Calculated properties

ZnIn2Se4 in Fd-3m
functional: r2SCAN+rVV10
volume: 24.6 Å³ per atom
measured: ZnIn2Se4 (I-4): volume 26.60 Å³/atom (diffraction)

Li2BeF4 in Fd-3m
functional: r2SCAN+rVV10
enthalpy of formation: -3.35 eV atom⁻¹
measured: Li2BeF4 (R-3): formation enthalpy -2255.2 kJ/mol

TiSiSe4 in C2/m
functional: r2SCAN+rVV10
volume: 24.2 Å³ per atom

CuIn2 in P4/mmm
functional: DFT (PBEsol)
density: 8.14 g/cc
Fermi-level density of states: 0.30 per eV per atom

KBiO2 in C2/c
functional: a fit to the RPA's screening (on r2SCAN's bands)
screening wavenumber: 1.27 Å⁻¹

LuCuCd2Se4 in P3m1, temperature: 300, carriers: electrons, doping: 19
functional: AMSET in r2SCAN with spin-orbit coupling
Seebeck coefficient calculated with AMSET at 300 K and an electron concentration of 10¹⁹ cm⁻³: -105 μV/K

YZn2Al6P8 in P3m1
functional: PBEsol, at 300 K with vibrations
vibrationally corrected PBEsol equilibrium volume at 300 K: 19.85 Å³ per atom

NaAl(SO4)2 in C2/m
functional: r2SCAN meta-GGA
remark: without LO-TO splitting
top zone-centre optical mode: 1323 cm^-1